Simulation summary

KLi5Bi2 (No. 156) / SG4 / energy of formation: -0.4 eV/atom
BaGa2SiSe6 (P1) / r²SCAN / static permittivity: 13
CaMgSe2 (No. 166) / r²SCAN / elastic constant C13: 34.42 GPa / elastic constant C33: 109.5 GPa / elastic constant C44: 39.35 GPa / Poisson's ratio (Hill average): 0.238 / longitudinal speed of sound in a polycrystal: 5.230 km/s / transverse speed of sound in a polycrystal: 3.066 km/s
VTaNbC3 (P-3m1) / HSE / bulk modulus: 336 GPa
Cu2HgSiSeS3 (No. 8) / GGA-PBEsol / hole mass (harmonic mean over directions): 0.279 m_e / shear modulus (Hill average): 28.78 GPa / Young's modulus (Hill average): 77.13 GPa / highest zone-centre vibration of the computed cell: 486.6 cm⁻¹ / energy of mixing from Cu2HgSiS4 and Cu2HgSiSe4 in the I-42m structure: 3.569 meV/atom / Poisson's ratio (Hill average): 0.340
CaLaZnCu (P3m1) / HSE / density of states within about 0.2 eV of the Fermi level: 0.695 states/eV per atom
CdAs2 (No. 164) / HSE / volume: 22 Å³/atom
MnSiO3 (No. 148), +1.6% biaxial strain in the (0001) plane, other dimensions held / rigid-ion Morse (force field) / lowest optical phonon at the zone centre (negative if imaginary): 149.3 cm⁻¹
In5Ga3As8 (No. 160) / r²SCAN (remark: doubtful: the gap is so narrow that the bands may be crossed or inverted) / computed band gap: 0.1 eV
θ-TaN (No. 187), +0.75% biaxial strain in the (10-10) plane / GGA-PBEsol (remark: without LO-TO splitting) / top optical phonon: 537 cm-1
Pt4Zn3Al (No. 139) / HSE / energy of formation: -0.9 eV/atom
Al2SiGeP2 (Cm) / HSE / energy of mixing from AlSiP and AlGeP in the R3m structure: 16.98 meV/atom
orthorhombic perovskite BiInO3 (No. 33), +1.5% biaxial strain in the (010) plane, other dimensions held / GGA-PBEsol / energy relative to the unstrained cell: 4.429 meV/atom / mean in-plane stress, positive in tension: 3.291 GPa
Sc3RuAg2 (No. 123), +2% uniaxial strain along [001], other dimensions held / HSE (remark: without LO-TO splitting) / top optical phonon: 297 cm-1
SiC2N4 (No. 224), at 3 GPa / r2SCAN+D4 / volume: 20 Å³/atom
TiAg3 (No. 194) / r²SCAN / density of states within about 0.2 eV of the Fermi level: 0.719 states/eV per atom / spin polarisation near the Fermi level: 38.43 % / largest spin moment on one atom: 1.248 μB
ScZrRuPt (No. 216), +2% biaxial strain in the (001) plane, other dimensions held / SOGGA / density of states within about 0.2 eV of the Fermi level: 0.732 states/eV per atom / mean Fermi velocity: 4.429 10⁵ m/s / energy relative to the unstrained cell: 13.70 meV/atom / mean in-plane stress, positive in tension: 6.355 GPa
Cd3HgSb4As4 (No. 160), +4.5% biaxial strain in the (0001) plane, other dimensions held / GGA-PBEsol (remark: doubtful) / energy relative to the unstrained cell: 28.32 meV/atom
Cu2ZnBr4 (P-42m) / OFR2 / volume: 24 Å³/atom
In5As2Sb3 (No. 44), -1.5% biaxial strain in the (001) plane / r²SCAN / volume: 32 Å³/atom
3R beta-CuCNS (R3m), +2% uniaxial strain along [11-20], other dimensions held / GGA-PBEsol / energy relative to the unstrained cell: 1.257 meV/atom / uniaxial stress, positive in tension: 1.193 GPa
InAl4N5 (No. 82) / GGA-PBEsol / long-wavelength refractive index (mean over directions): 2.276 / birefringence (extraordinary less ordinary index): 0.004; vs experimental value: Al0.8In0.2N (alloy, P63mc): size of the birefringence = 0.068 (film, at 413 nm, optically positive, spectroscopic ellipsometry)
Cd4ZnTe5 (No. 119) / HSE / computed band gap: 1.6 eV; vs experimental value: Cd4ZnTe5 (alloy, F-43m): band gap = 1.57 eV (300 K, optical transmission cut-on)
Rh2PdZn3 (P4/mmm), at 4 GPa / r²SCAN / lowest optical phonon at the zone centre (negative if imaginary): 109.7 cm⁻¹
Ga2AlBP4 (No. 121) / PET-OMAD-S (machine-learned potential) / mean lattice thermal conductivity at 300 K: 43.02 W/(m K) / lattice thermal conductivity across the c axis at 300 K: 46.36 W/(m K) / lattice thermal conductivity along the c axis at 300 K: 36.33 W/(m K) / mean lattice thermal conductivity at 300 K with a single isotope of each element: 44.87 W/(m K)
HfMoGe (No. 62), +1.5% uniaxial strain along [010] / GGA-PBEsol / density of states within about 0.4 eV of the Fermi level: 0.461 states/eV per atom / energy relative to the unstrained cell: 1.613 meV/atom / uniaxial stress, positive in tension: 2.065 GPa
BiSO3F (No. 11) / GGA-PBEsol / mean electron mass: 0.68 m_e
L12 Pt3Fe (Pm-3m) / r²SCAN / volume: 15 Å³/atom; vs experimental value: volume = 14.42 Å³/atom (diffraction)
PbCd5Te5S (No. 146) / GGA-PBEsol / elastic Debye temperature: 130.5 K
Ga4AsSb3 (I-42m) / HSE / computed band gap: 0.6 eV; vs experimental value: GaAs0.25Sb0.75 (alloy, F-43m): band gap = 0.68 eV (polycrystal, 300 K, optical)
Cs5AuCl4 (No. 139) / HSE / computed smallest direct gap: 3.144 eV
InNbO4 (F-43m) / GGA-PBEsol / mean electronic relative permittivity: 2.395 / long-wavelength refractive index (mean over directions): 1.547 / birefringence (extraordinary less ordinary index): 0.000 / lowest optical phonon at the zone centre (negative if imaginary): 21.81 cm⁻¹